Formula; Symmetry; Theory; Calculated VBM–CBM gap [eV]; measured
Zn4B6O13; I-43m; hybrid DFT (HSE06); 5.45; band gap 5.8 eV
tetragonal GaBe2PN4; I-4; hybrid DFT (HSE06); 5.18; -
monoclinic Ga2Tl2Se3S; C2/c; DD-r²SCANH with spin-orbit coupling; 2.18; -
trigonal AlSi12C12NH; P3m1; hybrid DFT (HSE06); 1.32; -
monoclinic Mo12TiZr5O47Se; Cm; hybrid DFT (HSE06); 2.59; -
Rb2TiO3; Cmcm; DFT (r2SCAN); 4.05; -
tetragonal Si2BAs; I-42d; hybrid DFT (HSE06); 0.63; -
triclinic Gd8AuGa7O24 (gadolinium gold gallium oxide); P-1; hybrid DFT (HSE06); 2.53; -
Ag5CrF8; P21/c; hybrid DFT (HSE06); 2.38; -
tetragonal Ag2InGaSe4 (silver indium gallium selenide); I-4; hybrid DFT (HSE06); 1.18; AgGa0.5In0.5Se2 (alloy, I-42d): band gap 1.4 eV (optical transmission edge)
orthorhombic BiSbS3; Pnma; hybrid DFT (HSE06); 1.71; -
trigonal Sn5MgSi4Te12; P312; hybrid DFT (HSE06); 0.33; -
CaI2; P-3m1; r²SCAN+rVV10; 3.90; band gap 6.0 eV
monoclinic Ga2AlP3 (gallium aluminum phosphide); Cc; hybrid DFT (HSE06); 2.29; -
Mg20PdZr9O40; C2/m; hybrid DFT (HSE06); 3.60; -
monoclinic UO5Se; P21/m; hybrid DFT (HSE06); 4.07; -